Simulation summary

crystal; space group; system; theory; remark; result; observed
GaTe (gallium telluride); -; two-dimensional crystal; HSE06@PBE; -; ionization energy 5.25 eV; -
NaAgH2O2; P2_12_12, No. 18; -; PBEsol; -; "cell parameter a 6.394 angstrom; b-axis length 6.780 angstrom; c 2.948 angstrom; ρ 4.284 g/cm^3; average distance from each atom to its closest neighbor 1.390 angstrom; distance from sodium to the closest atom in its first coordination shell 2.298 angstrom"; -
B1 silver chloride; -; -; PBE; -; "average high-frequency dielectric constant 4.982; directionally averaged long-wavelength refractive index 2.232; refractive index difference ne − no 0.000"; electronic permittivity 3.92 (298 K), refractive index 2.071 (at 589.3 nm)
corundum-type indium oxide; R-3c, No. 167; +1.5% strain applied along the [11-20] axis; PBEsol; -; cell volume per atom 12.8 Å³ per atom; unstrained In2O3 (R-3c): volume 12.61 Å³/atom (diffraction)
ZnSnO2; P4/nmm, No. 129; -; LDA; -; cell volume per atom 16.3 Å³ per atom; -
PbAlS2F; P4/mmm; -; PET-MAD-S 1.6 (machine-learned potential); -; "polycrystalline shear modulus in the Voigt-Reuss-Hill approximation 63.19 GPa; E_Hill 154.4 GPa; elastic constant C11 171.3 GPa; elastic constant C12 66.26 GPa; elastic constant C13 41.31 GPa; elastic constant C33 192.8 GPa"; -
Mo2SSe3; -; sheet, +1.6% biaxial strain in its plane; PBEsol; doubtful; ionization energy 5.73 eV; -
LuNi2B2C (lutetium nickel borocarbide); I4/mmm, No. 139; ε_biax = +3.6% in the (110) plane, all other strains zero; PBEsol; -; "density of states within about 0.2 eV of the Fermi energy 0.504 states/eV per atom; E(ε) − E(0) 37.89 meV/atom; direction-averaged in-plane stress σip (positive for tension) 15.35 GPa"; -